Simulation summary

AlBNP (R3m) | GGA-PBEsol | calculated energy band gap: 0.63 eV
hcp Sc (P6_3/mmc), 1.5 GPa | GGA-PBEsol | ΔV/V: -2.486 %
CdTe (P6_3/mmc) | PBE+D3(BJ) | D(E) averaged from about 0.2 eV below to about 0.2 eV above E_F: 0.206 states/eV per atom | ⟨v_F⟩: 4.948 10⁵ m/s
AlF5Mn (Cmcm), ferromagnetic order | LDA | maximum spin magnetic moment on a single atom: 4.882 μ_B; vs observed: AlF5Mn (phase not stated): ordered moment 4.05 μB (for Mn, 1.2 K)
AgIn2 (Fm-3m) | PET-OMat-S (machine-learned potential) | formation energy per atom: -0.05 eV/atom
O2PbSeZr (P4/mmm), 10 GPa | r²SCAN (remark: doubtful: the cell may not be fully relaxed) | effective mass of electrons: 0.14 mₑ
AlGaN2 (P3m1) | r²SCAN | calculated energy band gap: 3.17 eV
Cs2S (P63/mmc) | PET-MAD-S 1.6 (machine-learned potential) | volume: 38.1 Å^3/atom; vs observed: Cs2S (Pnma): volume 39.93 Å³/atom (diffraction)
GeS2, sheet, -1.5% uniaxial strain in its plane, at right angles to a shortest lattice vector | GGA-PBEsol | strain-induced change in total energy: 2.738 meV atom⁻¹ | uniaxial stress (tension positive): -1.280 N/m
Cd2SeTe2Zn (P3m1), +1.6% equibiaxial strain in (10-10), other strain components zero | GGA-PBEsol (remark: doubtful: the gap is so narrow that the bands may be crossed or inverted) | calculated E_g (direct): 0.033 eV
MgB2ZrO6 (R-3), -0.75% biaxial strain in the (0001) plane | HSE06@PBE | calculated energy band gap: 6.50 eV
cinnabar-type HgSe, ε_biax = +1.5% in the (0001) plane | PBE+D3(BJ) | calculated E_g (direct): 0.770 eV; vs observed: unstrained HgSe (F-43m): band gap 0.0 eV (zero-gap material)